Calculated properties

C1 Ge1 Mn3 [R-3m, #166] | revTPSS | volume: 10.9 Å³ per atom [experiment: C1 Ge1 Mn3 (I4/mcm): volume 11.68 Å³/atom (diffraction)]
Cu4 S3 Tl1 [P4/mmm, #123] | r2SCAN | volume: 17.5 Å³ per atom
Ti4NbIn3 [Cmmm] | r2SCAN | volume: 18.4 Å³ per atom
C3 Hf1 Zr2 [P-3m1, #164] | r2SCAN | volume: 12.9 Å³ per atom
Al1 Fe2 Ge1 [Fm-3m, #225] | r2SCAN | volume: 11.7 Å³ per atom
O20 Sr1 V8 [P1, #1] | r²SCAN+U | volume: 13.7 Å³ per atom
Ge3 Se4 [C2/m, #12] | optB86b-vdW | volume: 23.0 Å³ per atom
Cd1 S4 Sr3 [Pmmm, #47] | r2SCAN | volume: 25.8 Å³ per atom